Compound & Space group & Case & Method & Remark & Result & measured \\
\hline
monoclinic Li$_{2}$Tl$_{2}$STe$_{3}$ & C2, #5 & biaxial ε$_{∥}$ = +0.5%, (001) plane & DFT-HSE06 & - & length of lattice vector a 13.92 Å; unit-cell edge length b 6.421 Å; length of lattice vector c 6.202 Å; D$_{calc}$ 5.557 g/cm^3; mean nearest-neighbour distance 2.600 Å; d$_{min}$(Tl–first shell) 2.595 Å & - \\
TaNb2VN4 & P3m1 & - & DFT-r2SCAN & - & length of lattice vector a 2.905 Å; length of lattice vector c 11.27 Å; D$_{calc}$ 9.545 g/cm^3; mean nearest-neighbour distance 2.177 Å & - \\
cubic WSnO$_{4}$ & - & - & DFT-r2SCAN & - & length of lattice vector a 7.359 Å; D$_{calc}$ 6.109 g/cm^3; mean nearest-neighbour distance 1.841 Å & a = 7.299 Å \\
tetragonal Al$_{2}$InGa & P4/mmm, #123 & - & DFT-r2SCAN & doubtful: the k-mesh, or the interpolation on it, may be too coarse & length of lattice vector a 3.010 Å; length of lattice vector c 8.340 Å & - \\
α-MoCl3 & C2/m & - & r2SCAN+rVV10 & - & length of lattice vector a 6.097 Å; unit-cell edge length b 9.937 Å; length of lattice vector c 6.308 Å; D$_{calc}$ 3.705 g/cm^3; mean nearest-neighbour distance 2.422 Å; lattice parameter β (conventional cell) 108.4 deg & a = 6.112, b = 9.782, c = 6.315 Å (300 K, powder X-ray diffraction, on the paper's own axes), density = 3.74 g/cm³ (α) \\
monoclinic Pd$_{3}$Ag$_{2}$AuO$_{6}$ & P2/m, #10 & - & DFT-r2SCAN & - & length of lattice vector a 4.484 Å; unit-cell edge length b 5.391 Å; length of lattice vector c 6.952 Å; D$_{calc}$ 8.360 g/cm^3; mean nearest-neighbour distance 2.045 Å; lattice parameter β (conventional cell) 101.9 deg & - \\
tetragonal MgLa$_{2}$Y & P4mm, #99 & biaxial ε$_{∥}$ = +0.8%, (001) plane & DFT-r2SCAN & - & length of lattice vector a 3.809 Å; length of lattice vector c 9.086 Å; D$_{calc}$ 4.925 g/cm^3; mean nearest-neighbour distance 3.425 Å; d$_{min}$(Y–first shell) 3.289 Å; largest Y–ligand distance in the first coordination shell 3.809 Å & - \\
monoclinic Sc$_{6}$Sn$_{2}$SiTe$_{3}$ & C2/m, #12 & at 1 gigapascals & DFT-r2SCAN & - & length of lattice vector a 7.090 Å; unit-cell edge length b 12.27 Å; length of lattice vector c 7.178 Å; D$_{calc}$ 5.172 g/cm^3; mean nearest-neighbour distance 2.815 Å; d$_{min}$(Sn–first shell) 2.869 Å & - \\
rhombohedral Ga$_{7}$P$_{3}$As$_{3}$Sb & R3m, #160 & +2.4% strain applied along the [0001] axis & DFT-r2SCAN & - & length of lattice vector a 3.973 Å; length of lattice vector c 70.13 Å; D$_{calc}$ 4.821 g/cm^3; mean nearest-neighbour distance 2.429 Å; d$_{min}$(Ga–first shell) 2.378 Å; largest Ga–ligand distance in the first coordination shell 2.682 Å & - \\
rhombohedral Ba$_{4}$As$_{2}$HBr & R-3m, #166 & biaxial ε$_{∥}$ = +3%, (0001) plane & DFT-r2SCAN & - & length of lattice vector a 4.900 Å; length of lattice vector c 40.95 Å; D$_{calc}$ 4.564 g/cm^3; mean nearest-neighbour distance 3.260 Å; d$_{min}$(Br–first shell) 3.562 Å; largest Br–ligand distance in the first coordination shell 3.562 Å & - \\
trigonal Ge$_{2}$As$_{2}$Te$_{5}$ & P-3m1, #164 & - & r2SCAN+rVV10 & - & length of lattice vector a 4.113 Å; length of lattice vector c 16.86 Å; D$_{calc}$ 6.273 g/cm^3; mean nearest-neighbour distance 2.886 Å; d$_{min}$(Ge–first shell) 2.926 Å; largest Ge–ligand distance in the first coordination shell 2.959 Å & a = 4.084, c = 17.01 Å (trigonal), density = 6.3 g/cm³ (trigonal, X-ray density) \\
hexagonal Ti$_{6}$SeO$_{5}$ & P-62m, #189 & biaxial ε$_{∥}$ = +1%, (10-10) plane & DFT-r2SCAN & - & length of lattice vector a 5.070 Å; length of lattice vector c 5.895 Å; D$_{calc}$ 5.601 g/cm^3; mean nearest-neighbour distance 2.202 Å; d$_{min}$(O–first shell) 2.161 Å; largest O–ligand distance in the first coordination shell 2.335 Å & - \\
tetragonal NbMoV$_{2}$C$_{2}$ & P4mm, #99 & - & DFT-r2SCAN & - & length of lattice vector a 3.130 Å; length of lattice vector c 7.240 Å; D$_{calc}$ 7.367 g/cm^3; mean nearest-neighbour distance 2.032 Å; mean V NN distance 1.971 Å & - \\
monoclinic Zr$_{2}$ZnN & C2/m, #12 & - & DFT-r2SCAN & - & length of lattice vector a 5.679 Å; unit-cell edge length b 3.277 Å; length of lattice vector c 7.164 Å; D$_{calc}$ 6.762 g/cm^3; mean nearest-neighbour distance 2.428 Å; mean bond length at the Zr site for 3-fold coordination 2.270 Å & - \\
hexagonal BaCdOSe & P6$_{3}$mc, #186 & biaxial ε$_{∥}$ = +0.75%, (0001) plane & DFT-r2SCAN & - & length of lattice vector a 4.341 Å; length of lattice vector c 12.57 Å; D$_{calc}$ 5.583 g/cm^3; mean nearest-neighbour distance 2.384 Å; d$_{min}$(Cd–first shell) 2.125 Å; largest Cd–ligand distance in the first coordination shell 2.125 Å & - \\
hexagonal Cr$_{3}$N & P6$_{3}$22, #182 & biaxial ε$_{∥}$ = -4.5%, (0001) plane & DFT-r2SCAN & - & length of lattice vector a 4.424 Å; length of lattice vector c 4.501 Å; D$_{calc}$ 7.399 g/cm^3; mean nearest-neighbour distance 1.876 Å; d$_{min}$(Cr–first shell) 1.876 Å; largest Cr–ligand distance in the first coordination shell 1.876 Å & - \\
rhombohedral ZrSHCl & R3m, #160 & - & r2SCAN+D3(BJ) & - & length of lattice vector a 3.497 Å; length of lattice vector c 19.17 Å; D$_{calc}$ 3.920 g/cm^3; mean nearest-neighbour distance 2.311 Å; mean bond length at the S site for 6-fold coordination 2.600 Å & - \\
tetragonal MgLaPtGe$_{2}$ & I-4m2, #119 & - & DFT-PBEsol & - & length of lattice vector a 4.211 Å; length of lattice vector c 11.04 Å; D$_{calc}$ 8.541 g/cm^3; mean nearest-neighbour distance 2.677 Å & - \\
Zr2SSeTe2 & P3m1 & +1.6% uniaxial strain along [11-20] & r2SCAN+D3(BJ) & - & length of lattice vector a 3.759 Å; length of lattice vector c 13.32 Å; D$_{calc}$ 5.527 g/cm^3; mean nearest-neighbour distance 2.772 Å; d$_{min}$(S–first shell) 2.616 Å; largest S–ligand distance in the first coordination shell 2.622 Å & - \\
cubic Ca$_{2}$PtPd & Fm-3m, #225 & - & DFT-r2SCAN & - & length of lattice vector a 6.966 Å; D$_{calc}$ 7.499 g/cm^3; mean nearest-neighbour distance 3.016 Å & - \\
orthorhombic CsPSSe$_{2}$ & Immm, #71 & +0.8% strain applied along the [100] axis & DFT-HSE06 & - & length of lattice vector a 7.595 Å; unit-cell edge length b 9.622 Å; length of lattice vector c 9.883 Å; D$_{calc}$ 3.254 g/cm^3; mean nearest-neighbour distance 2.480 Å; d$_{min}$(S–first shell) 2.140 Å & - \\
monoclinic CsRb$_{5}$Au$_{2}$Br$_{4}$ & C2/m, #12 & biaxial ε$_{∥}$ = -1%, (001) plane & DFT-r2SCAN & - & length of lattice vector a 8.474 Å; unit-cell edge length b 14.76 Å; length of lattice vector c 8.639 Å; D$_{calc}$ 4.139 g/cm^3; mean nearest-neighbour distance 3.437 Å; d$_{min}$(Rb–first shell) 3.414 Å & - \\
cubic V$_{3}$In & Pm-3n, #223 & at 6 gigapascals & DFT-r2SCAN & - & length of lattice vector a 4.885 Å; D$_{calc}$ 7.624 g/cm^3; mean nearest-neighbour distance 2.515 Å; avg. NN distance at the V site (14 neighbors) 2.839 Å & - \\
tetragonal AgCd$_{2}$AlTe$_{4}$ & I-42m, #121 & at 1.5 gigapascals & DFT-HSE06 & - & length of lattice vector a 6.407 Å; D$_{calc}$ 5.648 g/cm^3; mean nearest-neighbour distance 2.680 Å; avg. NN distance at the Cd site (4 neighbors) 2.805 Å & - \\
monoclinic Ca$_{2}$Au$_{3}$Ga & Cm, #8 & - & DFT-r2SCAN & - & length of lattice vector a 10.64 Å; unit-cell edge length b 4.557 Å; length of lattice vector c 7.199 Å; D$_{calc}$ 9.409 g/cm^3; mean nearest-neighbour distance 2.765 Å; lattice parameter β (conventional cell) 131.5 deg & - \\
tetragonal CaGeN & P4/nmm, #129 & - & DFT-r2SCAN & - & length of lattice vector a 3.644 Å; length of lattice vector c 7.169 Å; D$_{calc}$ 4.420 g/cm^3; mean nearest-neighbour distance 2.011 Å; d$_{min}$(N–first shell) 1.832 Å; largest N–ligand distance in the first coordination shell 1.832 Å & - \\
orthorhombic MgHfCuIn & Imm2, #44 & - & DFT-PBEsol & - & length of lattice vector a 4.695 Å; unit-cell edge length b 4.697 Å; length of lattice vector c 6.656 Å; D$_{calc}$ 8.625 g/cm^3; mean nearest-neighbour distance 2.877 Å; mean bond length at the In site for 8-fold coordination 2.878 Å & - \\
monoclinic gallium(III) sulfide & Cc, #9 & biaxial ε$_{∥}$ = -1.2%, (001) plane & DFT-r2SCAN & - & length of lattice vector a 11.12 Å; unit-cell edge length b 6.380 Å; length of lattice vector c 7.061 Å; D$_{calc}$ 3.634 g/cm^3; out-of-plane strain normal to (001) 0.399 % & Ga2S3 (Cc): a = 11.121, b = 6.409, c = 7.012 Å (powder, synchrotron X-ray diffraction, on the paper's own axes); unstrained Ga2S3 (monoclinic, Cc): density = 3.7 g/cm³ (298 K) \\
tetragonal TiCo$_{2}$Ni & P4/mmm, #123 & - & DFT-r2SCAN & doubtful & length of lattice vector a 3.540 Å; length of lattice vector c 3.688 Å; D$_{calc}$ 8.062 g/cm^3; mean nearest-neighbour distance 2.504 Å & - \\
monoclinic K$_{2}$Li$_{2}$PtO$_{4}$ & C2/m, #12 & +0.5% strain applied along the [001] axis & DFT-HSE06 & - & length of lattice vector a 11.79 Å; unit-cell edge length b 3.232 Å; length of lattice vector c 6.038 Å; D$_{calc}$ 5.368 g/cm^3; mean nearest-neighbour distance 2.068 Å; d$_{min}$(O–first shell) 1.834 Å & - \\
monoclinic ZrNbN$_{2}$ & C2/m, #12 & - & DFT-r2SCAN & - & length of lattice vector a 4.498 Å; unit-cell edge length b 4.496 Å; length of lattice vector c 4.501 Å; D$_{calc}$ 7.740 g/cm^3; mean nearest-neighbour distance 2.248 Å; mean bond length at the Nb site for 6-fold coordination 2.249 Å & - \\
trigonal In$_{2}$Al$_{4}$P$_{3}$As$_{3}$ & P3m1, #156 & - & DFT-r2SCAN & - & length of lattice vector a 4.035 Å; length of lattice vector c 19.92 Å; D$_{calc}$ 3.875 g/cm^3; mean nearest-neighbour distance 2.428 Å & - \\